First-principles data

* La2Zr2O7 in Fd-3m: r2SCAN total magnetic moment per atom 0.00 μB/atom
* Cd3W4Se8Cl6 in P312: r2SCAN V/N 24.9 Å³ per atom
* NiPa2O6 in P321, #150: r2SCAN+U computed minimum direct band gap 3.11 eV, computed energy gap including spin-orbit interaction 2.78 eV
* BiSbO2S in P21/m, #11: r2SCAN+D4 ρ_calc 6.55 g/cm3, formation energy with respect to competing phases 34 meV/atom
* (0 1 0)-oriented InAl2P3 surface in Cc, #9: r2SCAN valence band maximum below the vacuum level 5.75 eV
* Nb3Ge5As in C2, #5: r2SCAN+rVV10 shear modulus G 116 GPa, E 279 GPa
* SrAu2O4 in I41/a, #88: r2SCAN ρ_calc 9.22 g/cm3, formation energy with respect to competing phases -220 meV/atom, cohesive energy 4.10 eV atom⁻¹
* Pb8Fe2O11 in P4/nnc, #126: r2SCAN bulk modulus B_0 35 GPa
* ZrMnAl in Imma, #74: r2SCAN current spin polarisation (positive for majority spin) 19 %, smallest principal value of the plasma frequency tensor 2.86 eV, intraband plasma frequency maximised over crystal directions 3.70 eV, ρ_0λ 16.1 10⁻¹⁶ Ω m², (ρλ)_min (best transport axis) 13.1 10⁻¹⁶ Ω m², product of bulk resistivity and mean free path along the least favourable axis 18.5 10⁻¹⁶ Ω m²
* Ba2BiAlO6 in P63mc: r2SCAN total magnetic moment per atom 0.00 μB/atom
* Nb3C2As in P63/mmc: r2SCAN ρ_calc 7.87 g/cm3, formation energy with respect to competing phases 62 meV/atom, cohesive energy 6.89 eV atom⁻¹, N(E_F) 0.63 per eV per atom
* (0 0 1)-oriented RuOsP surface in Pnma, #62: r2SCAN work function φ 4.81 eV
* Pt3Cu2B in Cmcm, #63, slab: large: RPBE OH adsorption energy using the revised PBE functional of Hammer, Hansen and Nørskov -0.71 eV, OOH adsorption energy using the revised PBE functional of Hammer, Hansen and Nørskov 2.82 eV, DFT-RPBE adsorption energy of OH relative to that of OOH -3.53 eV
* Cu2GaAlTe4 in I-4: r2SCAN computed band gap E_g 0.96 eV; vs measured: Cu2GaAlTe4 (alloy, I-42d): band gap 1.42 eV (nanostructure)
* Zr3C2Bi2 in P-3m1, #164: r2SCAN ΔE_f -0.79 eV atom⁻¹
* ZnBeTe2 in P-4m2: G0W0 from r2SCAN (with r2SCAN's spin-orbit coupling added) computed smallest direct gap from G0W0 with spin-orbit coupling 2.98 eV, computed difference between the direct and fundamental band gaps (G0W0+SOC) 0.26 eV
* HfTa2Bi in P4/nmm, #129: r2SCAN+rVV10 shear modulus G 24 GPa, E 65 GPa
* SrRh in Pnma, #62: r2SCAN ρ_calc 5.77 g/cm3, formation energy with respect to competing phases 2 meV/atom, cohesive energy 3.86 eV atom⁻¹, N(E_F) 0.46 per eV per atom
* PbMgSe2 in R-3m, #166: r2SCAN+rVV10 ρ_calc 6.58 g/cm3, formation energy with respect to competing phases 49 meV/atom, cohesive energy 3.60 eV atom⁻¹
* ordered Hf0.25Ti0.75Ru in Im-3m, #229: r2SCAN bulk modulus B_0 222 GPa
* CsHf2ZrTiN5 in R3m: r2SCAN+rVV10 computed band gap E_g 0.00 eV
* GaAlO3 in Pna21, #33, interstitial F: r2SCAN, against HSE06's band edges donor energy level below the bottom of the conduction band 2.22 eV, acceptor charge transition level referenced to the VBM 3.24 eV, deepest defect energy level (above the VBM or below the CBM, whichever is closer) 2.22 eV
* NdThGeTaO8 in I-4, #82: r2SCAN (remark: 4f moments left out) total magnetic moment per atom 0.00 μB/atom
* BaSrZr2O6 in Pmc21: r2SCAN total magnetic moment per atom 0.00 μB/atom